Al4CdP4Se (space group R3m, #160) was studied in optB86b-vdW, where its volume per atom equals 22 Å3/atom.

Nb4CN3 (space group Fmm2) was studied in HSE, where its heat of formation equals -1.0 eV per atom.

ZnSrF5 (space group C2/c, #15) was studied in GGA-PBEsol, where its DOS near EF (about ±0.4 eV) equals 0.774 states/eV per atom, its isotropic shear modulus μ (Hill approximation) equals 19.76 GPa, its VRH Young's modulus equals 53.57 GPa, its Hill-averaged Poisson ratio equals 0.355, its polycrystalline longitudinal elastic wave velocity vl equals 4.855 km s⁻¹ and its polycrystalline shear wave velocity equals 2.299 km s⁻¹.

Within revTPSS, AlGaAg2S4 (space group I-4, #82) (remark: doubtful: it includes the strain energy of another functional's geometry) is found to have a heat of formation of -0.6 eV per atom.

ZnRu2V (space group P4/mmm, #123) (at 12 GPa) was studied in GGA-PBEsol, where its volume per atom equals 13 Å3/atom.

Within r²SCAN, InGaAlPAs2 (space group Cm) is found to have a mean In–neighbor distance (4 nearest neighbors) of 2.592 Å.

In the lab, V2CdO4 (I41/amd) shows an ordered moment of 1.19 μB (powder, for V). V2CdO4 (space group Fd-3m, #227) was studied in TASK (remark: not the ground state), where its largest on-site spin moment equals 2.003 μB.

Cd2KRbAs2 (space group P-3m1, #164) was studied in GGA-PBEsol, where its min. optical phonon freq. at Γ (imag. as negative) equals 41.18 1/cm.

Bi2SnAu3 (space group I4/mmm, #139) was studied in DFT-LDA, where its DOS near EF (about ±0.2 eV) equals 0.454 states/eV per atom.

SnScTe (space group P4/nmm, #129) (at 1 GPa) was studied in GGA-PBEsol (remark: without LO-TO splitting), where its highest Γ-point phonon frequency equals 205 1/cm.

Al2La2SeS3 (space group Pm, #6) was studied in r²SCAN, where its heat of formation equals -1.6 eV per atom.

tetragonal scheelite bismuth orthovanadate (-1.5% biaxial strain in the (110) plane) was studied in mBEEF, where its computed Eg equals 2.3 eV.

Sn3PdAu4 (space group Pmm2, #25) was studied in r²SCAN (remark: doubtful: two programs disagree under PBEsol), where its mean nearest-neighbour distance equals 2.786 Å, its cell length a equals 4.340 Å, its cell length b equals 5.708 Å and its c-axis lattice parameter equals 6.997 Å.

Zn2SnGeP4 (space group I-4) (+1.2% shear strain between [100] and [001]) was studied in PBEsol+D3(BJ), where its computed Eg equals 1.0 eV.

Sc4AsS3 (space group I4/mmm) was studied in GGA-PBEsol, where its DOS near EF (about ±0.4 eV) equals 0.458 states/eV per atom, its isotropic shear modulus μ (Hill approximation) equals 60.68 GPa, its VRH Young's modulus equals 152.6 GPa, its single-crystal elastic constant C11 equals 252.8 GPa, its single-crystal elastic constant C12 equals 30.05 GPa and its single-crystal elastic constant C13 equals 30.34 GPa.

Al2ScYN4 (space group P2/m, #10) (+3.6% biaxial strain in the (001) plane) was studied in mBEEF, where its strain energy equals 40.31 meV per atom and its ⟨σ∥⟩ (tension positive) equals 16.48 GPa.

indium(III) phosphate (space group I-4, #82) was studied in B1WC, where its computed direct band gap equals 5.592 eV.

Ge3Si (space group P-4m2, #115) was studied in r²SCAN, where its volume per atom equals 22 Å3/atom.

Within GGA-PBEsol, LiAg2Al (space group Fm-3m) (on the lattice of YAg2Al) is found to have a λ of 1.011 and an average distance an electron travels between collisions at room temperature of 5.356 nm.

GaAlP2 (space group P21/m) was studied in r²SCAN, where its min. optical phonon freq. at Γ (imag. as negative) equals 75.33 1/cm, its κl,avg (300 K) equals 39.22 W/m-K and its average lattice thermal conductivity of the isotopically pure crystal at room temperature equals 40.30 W/m-K.

Within r²SCAN, CoPdNiCs2S4 (space group C2/m, #12) is found to have a computed Eg of 0.7 eV.

Pt3Mo (space group I4/mmm, #139) was studied in DFT-LDA, where its volume per atom equals 15 Å3/atom.

Within AM05, Au2La2SbP (space group P3m1, #156) is found to have a volume per atom of 24 Å3/atom.

TiLi2K2Se4 (space group C222, #21) (+2.25% shear strain between [100] and [001]) was studied in GGA-PBEsol, where its computed direct band gap equals 1.662 eV.

Within HSE, MgAg2SiO4 (space group I-42m, #121) is found to have a computed Eg of 2.3 eV.

Within GAM, cesium hexachloroniobate(V) (space group R-3, #148) (at 8 GPa) is found to have a min. optical phonon freq. at Γ (imag. as negative) of 78.51 1/cm, a ⟨ε∞⟩ of 4.447, a n_avg (long-wavelength limit, mean over directions) of 2.109 and a birefringence n∥ − n⊥ relative to the optic axis of 0.000.

YPt2Zn (space group P4/mmm) was studied in GGA-PBEsol, where its min. optical phonon freq. at Γ (imag. as negative) equals 53.21 1/cm, its phonon-limited in-plane resistivity ρab at room temperature equals 26.76 micro-ohm cm, its e-ph resistivity at room temperature (I ∥ c) equals 14.51 micro-ohm cm, its λ equals 0.602 and its average distance an electron travels between collisions at room temperature equals 6.380 nm.

TiMo3Si2C6 (space group P3m1) (-0.75% uniaxial strain along [0001]) was studied in r²SCAN, where its mean transverse strain ε_trans equals 0.238 %.

Al2Ga2As3Sb (space group C2, #5) was studied in HSE, where its cell length a equals 12.96 Å, its cell length b equals 5.802 Å, its c-axis lattice parameter equals 5.802 Å, its ρ equals 4.595 g/cc, its mean nearest-neighbour distance equals 2.485 Å and its conventional-cell β equals 116.6 °.

Within r²SCAN, ZnMgSr2N (space group P4/mmm, #123) is found to have a c-axis resistivity scaling figure of merit (ρ0λ) of 22.37 10⁻¹⁶ Ω m².

Within rVV10, hafnium tungstate (space group P-3m1, #164) (-0.8% biaxial strain in the (0001) plane) (remark: doubtful: it relaxed to a cell whose proportions differ from the given one's by over 8%; without LO-TO splitting) is found to have a highest Γ-point phonon frequency of 1017 1/cm.

Within HSE, Cu2NaPSe4 (space group I-42m, #121) is found to have a maximum zone-centre vibrational frequency of the computational cell of 415.5 1/cm.